Calculations on Ag5Se2S (Imm2) with r2SCAN yield a cell volume per atom of 21.9 Å3/atom.
Calculations on K3CdH5 (I4/mcm) with r2SCAN yield a cell volume per atom of 18.7 Å3/atom.
With r2SCAN, we obtain for K4Cu3Cl10 (I4/mmm) a cell volume per atom of 23.5 Å3/atom.
Calculations on PtInGa3 (P21/m) with r2SCAN yield a cell volume per atom of 18.3 Å3/atom.
Calculations on Mn2Ir (Pnma) with r2SCAN yield a cell volume per atom of 14.1 Å3/atom.
With r2SCAN, we obtain for NiGaS2 (I212121) a cell volume per atom of 18.0 Å3/atom.
With r2SCAN, we obtain for Na3EuF7 (Cm) a cell volume per atom of 14.3 Å3/atom.
With r2SCAN+U, we obtain for Rb3FeF6 (Fm-3m) a cell volume per atom of 18.8 Å3/atom.
Calculations on La4Sn5Si2 (P2/m) with r2SCAN yield a cell volume per atom of 28.1 Å3/atom.
With r2SCAN, we obtain for BaPdIn6 (P4/mmm) a cell volume per atom of 26.6 Å3/atom.
Calculations on RbHoSnTe3 (P21/m) with r2SCAN+rVV10 yield a cell volume per atom of 37.8 Å3/atom.
Calculations on Y3Se4 (C2/m) with r2SCAN+rVV10 yield a cell volume per atom of 27.6 Å3/atom.
With r2SCAN, we obtain for Sc2V3Si4 (P41212) a cell volume per atom of 14.8 Å3/atom.
With r2SCAN+rVV10, we obtain for Mg2Te3 (C2/c) a cell volume per atom of 28.9 Å3/atom.
With r2SCAN+U, we obtain for Ca12Co7FeO24 (P2) a cell volume per atom of 11.2 Å3/atom.
With r2SCAN+U, we obtain for LaFeWO6 (Pc) a cell volume per atom of 12.9 Å3/atom.
With r2SCAN+rVV10, we obtain for TaS2Br (Cmcm) a cell volume per atom of 20.8 Å3/atom.
Calculations on TaW2 (Cmcm) with r2SCAN yield a cell volume per atom of 16.5 Å3/atom.
With r2SCAN+rVV10, we obtain for Sb3SBr7 (Cm) a cell volume per atom of 32.6 Å3/atom.
With r2SCAN, we obtain for Ni3TiS4 (P-43m) a cell volume per atom of 18.7 Å3/atom.
When Sm2EuBeO5 (P21/c) is measured, the volume is 12.15 Å³/atom (diffraction). With r2SCAN, we obtain for Sm2EuBeO5 (P21/c) a cell volume per atom of 12.2 Å3/atom.
With r2SCAN+rVV10, we obtain for C13H18O3 (P21) a cell volume per atom of 8.1 Å3/atom.
With r2SCAN+rVV10, we obtain for InGaSeS (P3m1) a cell volume per atom of 25.3 Å3/atom.
With r2SCAN+U, we obtain for FeV(PO4)2F2 (P-1) a cell volume per atom of 11.9 Å3/atom.
Calculations on Sc6As2PSe3 (C2/m) with r2SCAN yield a cell volume per atom of 20.2 Å3/atom.
With r2SCAN+U, we obtain for Li2CeCoO4 (I-42m) a cell volume per atom of 10.9 Å3/atom.
Calculations on LaZrGe (P4/nmm) with r2SCAN yield a cell volume per atom of 26.0 Å3/atom.
Calculations on CsTmZnS3 (Cmcm) with r2SCAN+rVV10 yield a cell volume per atom of 26.0 Å3/atom.
Calculations on Ta4CuGe (I422) with r2SCAN yield a cell volume per atom of 16.3 Å3/atom.
With r2SCAN+U, we obtain for KV(CO3)(PO4) (P21) a cell volume per atom of 13.1 Å3/atom.
With r2SCAN, we obtain for CaPtSn (Pnma) a cell volume per atom of 22.4 Å3/atom.
Calculations on Li2Mn3AlO8 (C2/m) with r2SCAN+U yield a cell volume per atom of 9.7 Å3/atom.